Calculated properties

trigonal CoCu (P3m1, No. 156) (+1.5% (0001) biaxial strain, out-of-plane dimension fixed) was studied in optB88-vdW, where its density of states N(E) averaged over approximately E_F ± 0.2 eV equals 0.746 states/eV per atom, its spin polarization near the Fermi level equals -54.90 %, its maximum spin magnetic moment on a single atom equals 1.589 μB, its strain energy equals 5.870 meV/atom and its mean in-plane normal stress in the tension-positive convention equals 5.796 GPa.
Within DFT-PBEsol, hexagonal TiTaN2 (P-6m2, No. 187) is found to have a density of states N(E) averaged over approximately E_F ± 0.2 eV of 0.427 states/eV per atom and a Fermi-surface average of v_F of 3.963 10⁵ m/s.
orthorhombic MgFeF4 (Cmmm, No. 65) (uniaxial [001] strain of -0.75%) was studied in DFT-PBEsol, where its volume per atom equals 11.5 Å³/atom.
NaH (Fm-3m) (+2.4% uniaxial strain along [001]) was studied in DFT (LDA), where its electron effective mass m* equals 0.45 m0.
Experiment gives unstrained PbTiO3 (tetragonal, P4mm) a highest zone-centre phonon of 794 cm⁻¹ (single crystal, A1(LO3) mode, Raman). tetragonal PbTiO3 (P4mm) (-1.2% biaxial strain in the (001) plane) was studied in DFT-PBEsol (remark: without LO-TO splitting), where its highest Γ-point phonon frequency equals 698 1/cm.
trigonal In3Al3N4P2 (P3m1, No. 156) was studied in PET-OMAD-S (machine-learned potential) (remark: without LO-TO splitting), where its highest Γ-point phonon frequency equals 734 1/cm.
Within DFT-HSE06, orthorhombic YGa2N3 (Cmcm, No. 63) (in the unit cell of YSc2N3) is found to have a computed E_g (direct) of 0.683 eV.
Ga8Te3Se3S2 (Pm) was studied in PET-OMAD-S+D3(BJ) (machine-learned potential) (remark: without LO-TO splitting), where its highest Γ-point phonon frequency equals 322 1/cm.
Ga2Te5 (I4/m) was studied in DFT-PBEsol (remark: doubtful), where its static dielectric constant equals 25.5.
Within optB88-vdW, Ga2AlP2As (P3m1) (at 6 GPa) is found to have a computed E_g (direct) of 1.742 eV.
Within DFT-PBEsol, tetragonal ZrGeO4 (I-4m2, No. 119) (pressure: 6 GPa) (remark: doubtful) is found to have a direction-averaged hole mass m_h (harmonic mean) of 4.553 m0.
Experiment gives unstrained Zr3Ag (P4/mmm) a volume of 20.78 Å³/atom (diffraction). cubic Zr3Ag (Pm-3m, No. 221) (-1% biaxial strain parallel to (001)) was studied in revPBE, where its volume per atom equals 21.6 Å³/atom.